Task: estimate the HSE06 result for the rhombohedral TaWMo4Al2(11-20) surface (space group R-3m) (8.9 Å thin film) (remark: doubtful: it includes the strain energy of another functional's geometry).
Answer: surface energy σ 2.53 J/m²

Q: What does r²SCAN give for hexagonal Hf2N2Se (space group P63/mmc)?
A: The m_h* (harmonic average over directions) is 0.421 m₀.

Task: estimate the r²SCAN result for the orthorhombic Ti5Cr(100) surface (space group Cmmm) (4.5 Å thin film).
Answer: density of states within about 0.2 eV of the Fermi energy 1.635 states/eV per atom

Task: estimate the r²SCAN+D3(BJ) result for HfZr3O (space group R-3m).
Answer: density of states within about 0.4 eV of the Fermi energy 0.738 states/eV per atom

Q: What does optB88-vdW give for a (101)-oriented slab of MgTi2Ir2 (roughly 11 angstroms thick, using the ordered phase's crystallographic axes, outermost iridium atoms replaced by ruthenium)?
A: The density of states within about 0.2 eV of the Fermi energy is 0.710 states/eV per atom.

Task: estimate the MACE-MPA-0 (machine-learned potential) result for orthorhombic W2Cu3Pt9Ni2 (space group Fmm2).
Answer: B_0 239 GPa

In experiments on MgV2O4 (tetragonally distorted spinel, I-4m2), the ordered moment is 0.47 μB (for V, neutron diffraction).
Q: What does HSE06 give for MgV2O4 (space group Imma)?
A: The density of states within about 0.4 eV of the Fermi energy is 0.000 states/eV per atom and the largest atomic spin magnetic moment is 1.687 μ_B.

Task: estimate the vdW-DF3-opt2 result for the tetragonal Hf2NbGe(110) surface (space group P4/mmm) (9.8 Å thin film) (remark: doubtful: it includes the strain energy of another functional's geometry).
Answer: surface energy σ 1.92 J/m²